First-principles data

ordered Na₀.₅Li₀.₅AlO₂ in #166, 1 + 1 superlattice / PBEsol / volume 8.8 Å³/atom
intermetallic ZrCu₂Ni₂Ga in #44, +0.5% biaxial strain in the (001) plane / HSE12 / computed band gap 0.00 eV
intermetallic Ni₅Al₃ in #65, +2% biaxial strain in the (100) plane, other dimensions held / r2SCAN / mean distance to the nearest neighbour 2.456 Å / shortest distance from Ni to its first shell of neighbours 2.401 Å / longest distance from Ni to its first shell of neighbours 2.936 Å
SrBaTeBr₂ in #10 / MACE-MPA-0+D3(BJ) (machine-learned potential) / shear modulus (Hill average) 7.13 GPa / Young's modulus (Hill average) 18.68 GPa / highest zone-centre vibration of the computed cell 139.3 cm⁻¹ / energy of mixing from Sr2TeBr2 and Ba2TeBr2 in the R-3m structure 4.678 meV/atom / Poisson's ratio (Hill average) 0.310
ordered Ga₀.₃₇₅Al₀.₆₂₅Sb in #160 / r²SCAN0+SOC / computed smallest direct gap 1.665 eV
CuZn5 in R32 / HISS / elastic constant C33 177.4 GPa / elastic constant C44 63.87 GPa / Poisson's ratio (Hill average) 0.264 / longitudinal speed of sound in a polycrystal 4.629 km/s / transverse speed of sound in a polycrystal 2.620 km/s / elastic Debye temperature 361.2 K
CuBa₂O₂I in #166 / PBEsol / lowest optical phonon at the zone centre (negative if imaginary) 43.84 cm⁻¹ / mean electronic relative permittivity 4.212 / mean lattice thermal conductivity at 300 K 3.170 W/(m K) / lattice thermal conductivity across the c axis at 300 K 3.407 W/(m K) / lattice thermal conductivity along the c axis at 300 K 2.698 W/(m K) / mean lattice thermal conductivity at 300 K with a single isotope of each element 3.180 W/(m K)
silver tetracyanoborate in #215 / r2SCAN / lowest optical phonon at the zone centre (negative if imaginary) 36.18 cm⁻¹
L12 Au₃Ni in #221 / vdW-DF-C09 / formation energy 0.14 eV/atom
AcCuSeO6 in P312, on the lattice of AcCuTeO6 / HSE06 (remark: doubtful: two programs disagree under PBEsol) / computed band gap 2.29 eV
ordered AlP₀.₂₅As₀.₇₅ in #115 / GFN1-xTB (tight binding) / lowest optical phonon at the zone centre (negative if imaginary) 54.46 cm⁻¹
intermetallic LiNbPtCd in #216, on the lattice of LiNbPtZn / LC-ωPBE / computed band gap 5.34 eV
BiSbAs₂ in #160 / HSE06+D3(BJ) / computed band gap 0.00 eV
intermetallic CoMo in #221 / PET-OMat-S (machine-learned potential) (remark: not the ground state) / volume 13.5 Å³/atom
cesium cadmium hydride Cs₂CdH₄ in #139 / WC / lowest optical phonon at the zone centre (negative if imaginary) 26.64 cm⁻¹
NaHClBr in Cm, +0.75% biaxial strain in the (100) plane / AM05 / volume 27.3 Å³/atom
ordered Sn₀.₂₅Si₀.₇₅ in #44, +1.6% uniaxial strain along [001], other dimensions held / mBEEF / energy relative to the unstrained cell 2.597 meV/atom / uniaxial stress, positive in tension 2.347 GPa
ordered In₀.₂₅Al₀.₇₅As in #38 / PET-OMat-S (machine-learned potential) / volume 24.9 Å³/atom
ruthenium nickel aluminum germanide Ru₂Ni₄AlGe₅ in #139 / LDA (remark: doubtful: it includes the strain energy of another functional's geometry) / energy of mixing from RuNi2Al3 and RuNi2Ge3 in the P4/mmm structure -8.137 meV/atom
CdSe in P3121 / BLYP (remark: without LO-TO splitting) / highest zone-center phonon 180 cm-1
intermetallic CaLiIn₅ in #123, on the lattice of CaZnIn5 / AM05 / density of states within about 0.2 eV of the Fermi level 0.470 states/eV per atom
Ni₄AuPdRh₂Ge₄ in #107, -0.8% biaxial strain in the (001) plane / r2SCAN / lattice constant a 5.051 Å / lattice constant c 12.53 Å / density 10.75 g/cm³ / mean distance to the nearest neighbour 2.387 Å / shortest distance from Ge to its first shell of neighbours 2.339 Å / longest distance from Ge to its first shell of neighbours 2.638 Å
Ti2W2C3 in Imm2 / MS1 / density of states within about 0.2 eV of the Fermi level 0.387 states/eV per atom
CuAu-I-type MnPt, +0.75% biaxial strain in the (110) plane / r2SCAN / computed band gap 0.00 eV [measured: unstrained MnPt (P4/mmm): band gap = 0 eV (metallic, no gap)]